Computed values

rhombohedral GaAlO3 (gallium aluminum oxide) (space group No. 148), (10-11) slab, film thickness 12.1 Å by PBEsol => computed smallest direct gap 2.717 eV [experiment: GaAlO3 (alloy, R-3c): band gap 6.45 eV (film, XPS energy-loss onset)]
rock-salt LiI by PBEsol => computed smallest direct gap 4.345 eV [experiment: band gap 6.1 eV (NaCl structure)]
Na2S (space group Fm-3m) by HSE06@PBE => computed smallest direct gap 3.696 eV
rock-salt PbS, (0 0 1) slab, film thickness 6.0 Å by WC => computed smallest direct gap 1.680 eV [experiment: bulk PbS (rocksalt, Fm-3m): smallest direct gap 0.41 eV (300 K, direct)]
trigonal ZrSSe (space group No. 156), sheet, thickness of 4 layers by PBE+D3(BJ) => computed smallest direct gap 1.160 eV
1T-SnSe2 (space group No. 164), sheet, 1 ML by LDA => computed smallest direct gap 1.061 eV [experiment: bulk SnSe2 (CdI2 type, P-3m1): smallest direct gap 1.97 eV (single crystal, 77 K, allowed direct transitions, optical absorption edge)]
anatase TiO2 (space group No. 141), (1 0 0) slab, film thickness 5.7 Å by HSEsol => computed smallest direct gap 4.094 eV [experiment: bulk TiO2 (anatase, I41/amd): smallest direct gap 3.5 eV]
AlN (space group F-43m), (110) surface, 9.3 Å film by HSE06 => computed smallest direct gap 4.077 eV [experiment: AlN (F-43m): smallest direct gap 5.93 eV (film, spectroscopic ellipsometry)]
monoclinic SnPtS2Se2 (space group No. 10), sheet, thickness of 3 layers by HSE06@PBE => computed smallest direct gap 1.847 eV
LiGaTe2 (lithium gallium telluride), (11-20) film, film thickness ~11 Å, plane indexed on the ordered lattice, Se replacing the outermost Te atoms by HSEsol => computed smallest direct gap 1.428 eV
MgZn4Te5 (space group R3m), (11-20) surface, 6.6 Å film by RPBE => computed smallest direct gap 2.195 eV
monoclinic Na4ZrCO6 (space group No. 5), (1 0 0) slab, film thickness 14.0 Å by PBE0@PBE => computed smallest direct gap 5.314 eV
rhombohedral MgPbSeTe (space group No. 160), (11-20) slab, film thickness 8.5 Å by LDA => computed smallest direct gap 1.668 eV
hexagonal MgTe (magnesium telluride) (space group No. 186), (10-10) slab, film thickness 11.8 Å by HSE06@PBE => computed smallest direct gap 2.766 eV [experiment: bulk MgTe (F-43m): band gap 3.67 eV (2 K)]
monoclinic Ga4TeSe3 (space group No. 10) by r2SCAN+D3(BJ) => computed smallest direct gap 1.077 eV
Nb2S5 (space group C2), (100) surface, 19.5 Å film by HSE06+D3(BJ) => computed smallest direct gap 1.324 eV